Computed values

* MgAg₂SiTe₄ (space group I4̄, tetragonal): r2SCAN+rVV10 calculated E<sub>g</sub> 1.33 eV
* F<sub>6</sub>GeTi (space group P2<sub>1</sub>3, cubic): r2SCAN formation energy per atom -3.11 eV atom⁻¹
* RbK3(SeS)(CO3) (space group P3m1): r2SCAN bulk modulus B<sub>0</sub> 21 GPa
* ordered AgAlTe<sub>1.5</sub>S<sub>0.5</sub> (space group C2, monoclinic): r2SCAN+rVV10 net magnetization 0.00 μB per atom
* Lu<sub>2</sub>MoO<sub>5</sub> (space group P-1, triclinic): r2SCAN formation energy per atom -3.22 eV atom⁻¹
* Ni3TiO5 (space group P-1): r2SCAN+U maximum magnetic moment on an individual atom 1.68 μ_B, saturation magnetisation μ_0M_s 0.00 T, energy change from FM to the most stable non-FM ordering -48.1 meV per magnetic atom
* Pb2F3 (space group P4/mmm): r2SCAN+rVV10 net magnetization 0.00 μB per atom
* MnMoP (space group Pnma, orthorhombic): r2SCAN formation energy per atom -0.50 eV atom⁻¹
* F<sub>5</sub>Fe<sub>2</sub>KO (space group P4/mmm, tetragonal): r2SCAN+U net magnetization 0.00 μB per atom
* Al<sub>4</sub>CrTi<sub>11</sub> (space group Amm2, orthorhombic): r2SCAN cell volume per atom 16.5 Å³/atom
* In2SiO5 (space group P21/c): r2SCAN density 6.05 g/cm³, energy relative to the most stable decomposition products 62 meV per atom, atomization energy per atom 5.20 eV atom⁻¹
* aragonite-type BLaO<sub>3</sub>: HSE06 cell volume per atom 12.4 Å³/atom; vs experiment: volume = 12.39 Å³/atom (296 K, diffraction)
* Hf<sub>2</sub>NiO<sub>5</sub> (space group Cmcm, orthorhombic): r2SCAN+U cell volume per atom 13.2 Å³/atom
* Nb<sub>2</sub>Sr (space group P2<sub>1</sub>/m, monoclinic): r2SCAN formation energy per atom 0.07 eV atom⁻¹
* La<sub>2</sub>O<sub>6</sub>RhY (space group C2/c, monoclinic): r2SCAN+rVV10 net magnetization 0.00 μB per atom
* Mn3RuN (space group Pm-3m): r2SCAN formation energy per atom -0.31 eV atom⁻¹